Simulation summary

Ni4Cu2Al (P21/m); DFT (r2SCAN); mean Bader charge (Ni) -0.36 e; mean Bader charge (Cu) -0.26 e; mean Bader charge (Al) 1.96 e
Ba2Au6InSi (R-3m); DFT (r2SCAN); mean Bader charge (Ba) 1.40 e; mean Bader charge (Au) -0.76 e; mean Bader charge (In) 0.50 e; mean Bader charge (Si) 1.26 e
Sc4NiIr3 (I4/mmm); DFT (r2SCAN); electrons per atom (filled shells, Sc 3d) 1.9; band centre from the Fermi level (filled shells, Sc 3d) -2.84 eV; electrons per atom (filled shells, Ni 3d) 8.9; band centre from the Fermi level (filled shells, Ni 3d) -1.98 eV; electrons per atom (filled shells, Ir 5d) 8.1; band centre from the Fermi level (filled shells, Ir 5d) -3.13 eV
La3Mg2Au3Al (Amm2); DFT (r2SCAN); mean Bader charge (La) 1.42 e; mean Bader charge (Mg) 1.31 e; mean Bader charge (Au) -2.43 e; mean Bader charge (Al) 0.41 e
CaZnSi2N4 (I-4); DFT (r2SCAN); bulk modulus 168 GPa
Zr2Mn2In (Cmmm); DFT (r2SCAN); field gradient Vzz (Zr) -3.01 ×10²¹ V/m²; field gradient's asymmetry (Zr) 0.32; quadrupole coupling size (Zr) 12.8 MHz; highest NQR line (Zr) 3.76 MHz; field gradient Vzz (Mn) 3.52 ×10²¹ V/m²; field gradient's asymmetry (Mn) 0.91
BaSO4 (P2_1/c); DFT (r2SCAN); shear modulus 25.0 GPa; Young's modulus 65.5 GPa; Poisson ratio 0.31; density 4.23 g/cm³; hydrostatic bulk modulus 56.9 GPa; universal anisotropy index 0.87; vs lab value: BaSO4 (Pnma): Poisson's ratio 0.318 (295 K, Voigt-Reuss-Hill average of measured elastic constants); BaSO4 (barite, Pnma): shear modulus 23.2 GPa (single crystal, 298 K, isotropic aggregate value), Young's modulus 57.8 GPa (polycrystal, natural massive barite), density 4.5 g/cm³ (pure), bulk modulus 52.9 GPa (single crystal, 298 K, Reuss value from single-crystal elastic constants)
LaPtP (P-6m2); DFT (r2SCAN); volume 21.2 Å³/atom
ScCo6Ga5 (Cmmm); DFT (r2SCAN); mean Bader charge (Sc) 1.44 e; mean Bader charge (Co) -0.41 e; mean Bader charge (Ga) 0.20 e
AgSn2SeS3 (R-3m); r2SCAN+rVV10; mean Bader basin volume (Ag) 22.3 Å³; mean Bader basin volume (Sn) 17.0 Å³; mean Bader basin volume (Se) 31.4 Å³; mean Bader basin volume (S) 26.3 Å³
La2NiCu3Ge4 (P-4m2); DFT (r2SCAN); states at the Fermi level 0.45 per eV per atom
CaPdPt (Imma); DFT (r2SCAN); width of hyperbolic range 0.00 eV; mean interband ε2 from 800 to 2500 nm 34
Hf8Pd3In (P4/mmm); DFT (r2SCAN); nearest neighbours (Hf–Pd) 2.87 Å; nearest neighbours (Hf–Hf) 3.05 Å; nearest neighbours (Hf–In) 3.10 Å
MgAu4Zn3 (P4/mmm); DFT (r2SCAN) (remark: metallic, and in good metals electrons carry most of the heat); electronic thermal conductivity by Wiedemann Franz at 300 K 69 W/(m K); bulk over shear modulus 4.92; longitudinal sound speed 3.44 km/s; transverse sound speed 1.38 km/s; mean sound speed 1.56 km/s; Debye temperature 184 K; minimum lattice thermal conductivity 0.54 W/(m K)
Bi2PoO4Se (P4/mmm); DFT (r2SCAN); distance to the next valence band 0.16 eV
CaLaCu4Si2 (P-6m2); DFT (r2SCAN); mean Bader basin volume (Ca) 14.7 Å³; mean Bader basin volume (La) 23.5 Å³; mean Bader basin volume (Cu) 16.7 Å³; mean Bader basin volume (Si) 20.4 Å³
Ta5Nb4Fe (P4/mmm); DFT (r2SCAN); resistivity times mean free path along worst axis 20.5 ×10⁻¹⁶ Ω m²
TlNp2Br8 (P-1); r2SCAN+rVV10; energy of formation -1.61 eV/atom
BaSr3Ga (C2/m); DFT (r2SCAN); mean Bader basin volume (Ba) 42.6 Å³; mean Bader basin volume (Sr) 41.5 Å³; mean Bader basin volume (Ga) 63.6 Å³
ZrCu2As2 (P-3m1); DFT (r2SCAN); field gradient Vzz (Zr) -1.17 ×10²¹ V/m²; field gradient's asymmetry (Zr) 0.00; quadrupole coupling size (Zr) 4.98 MHz; highest NQR line (Zr) 1.49 MHz; field gradient Vzz (Cu) 0.50 ×10²¹ V/m²; field gradient's asymmetry (Cu) 0.00
CaMg14Zr (P4/mmm); DFT (r2SCAN); width of hyperbolic range 0.00 eV; mean interband ε2 from 800 to 2500 nm 66
ScNiPdAu (I-4m2); DFT (r2SCAN); bulk modulus 154 GPa
C4H8ClNO2S (P2_1/c); r2SCAN+rVV10; mean electron mass 8.00 m_e
AgVCl6 (R-3); DFT (r2SCAN); electron mass (in the ab plane) 1.2 m_e; electron mass (along c) 3.4 m_e
Zr2PdCu (P4/mmm); DFT (r2SCAN); electrons per atom (filled shells, Zr 4d) 3.1; band centre from the Fermi level (filled shells, Zr 4d) -2.16 eV; electrons per atom (filled shells, Pd 4d) 9.2; band centre from the Fermi level (filled shells, Pd 4d) -3.97 eV; electrons per atom (filled shells, Cu 3d) 9.7; band centre from the Fermi level (filled shells, Cu 3d) -3.24 eV
YbWN3 (C2/c); DFT (r2SCAN); energy above hull 14 meV/atom; cohesive energy 5.88 eV/atom; density 8.83 g/cm³; formation energy with spin-orbit coupling -1.018 eV/atom
Zn7Ga (Fm-3m); DFT (r2SCAN); unscreened plasma energy of free electrons 11.30 eV; lowest plasmon 12.54 eV; plasmonic quality −ε1/ε2 at 633 nm 6.5; sunlight absorbed by an opaque piece 8 %; daylight through a 10 nm film 22 %; mean interband ε2 from 800 to 2500 nm 30
Ba3YMo2O9 (C2/m); r2SCAN+U; nearest neighbours (Mo–O) 1.93 Å; nearest neighbours (Y–O) 2.21 Å; nearest neighbours (Ba–O) 2.75 Å
Ca8In2Sn (C2/m), 119Sn Mössbauer spectrum; DFT (r2SCAN); isomer shift against CaSnO3 or SnO2 (Sn) 1.89 mm/s
La2Ni4PdSb3 (P-4m2); DFT (r2SCAN); volume 19.4 Å³/atom
CuAuAl2Te4 (Pmn2_1); r2SCAN+rVV10; hole mass (along a) 0.20 m_e; hole mass (along c) 1.1 m_e; hole mass (along b) 1.8 m_e
YRu2BC (Cmcm); DFT (r2SCAN); electrons per atom (filled shells, Y 4d) 2.0; electrons per atom (filled shells, Ru 4d) 7.1; band centre from the Fermi level (filled shells, Ru 4d) -3.40 eV; electrons per atom (filled shells, B 2p) 2.4; band centre from the Fermi level (filled shells, B 2p) -3.66 eV; electrons per atom (filled shells, C 2p) 3.1